Calculated properties

When TmAu$_4$ [I4/m, No. 87] is calculated with DFT (r2SCAN), the V/N is 18.6 Å3/atom.
When CoN [F$\bar{4}$3m, No. 216] (treated as non-magnetic) is calculated with DFT (r2SCAN), the V/N is 9.4 Å3/atom.
When Sr$_2$La$_2$MgTi$_3$O$_{12}$ [P1, No. 1] is calculated with hybrid DFT (HSE06), the V/N is 12.0 Å3/atom.
We ran r2SCANh on CaAl$_2$As$_2$ [R$\bar{3}$m, No. 166] and found that its V/N is 23.2 Å3/atom.
We ran r2SCAN+U on Sr$_{15}$HgCo$_8$Nb$_8$O$_{48}$ [I$\bar{4}$, No. 82] and found that its V/N is 11.7 Å3/atom.
When Mg2Ge3O8 [P4332] is calculated with DFT (r2SCAN), the V/N is 10.8 Å3/atom.
When CaCu$_3$Co$_4$O$_{12}$ [Im$\bar{3}$, No. 204] is calculated with DFT (r2SCAN), the V/N is 8.8 Å3/atom.
We ran DFT (r2SCAN) on Ti$_{36}$B [P$\bar{3}$m1, No. 164] (treated as non-magnetic) and found that its V/N is 17.1 Å3/atom.
We ran DFT (r2SCAN) on CaV$_4$O$_9$ [P4/n, No. 85] and found that its V/N is 12.3 Å3/atom. Experiment gives it a volume of 12.42 Å³/atom (diffraction).
We ran r2SCAN+U on CaFe2O(AsO4)2 [Pnma] and found that its V/N is 12.8 Å3/atom.
When rock-salt BaPo is calculated with r2SCAN+rVV10, the V/N is 45.7 Å3/atom.
We ran DFT (r2SCAN) on Ca$_7$Sb$_3$O$_2$ [I4/mmm, No. 139] and found that its V/N is 24.1 Å3/atom.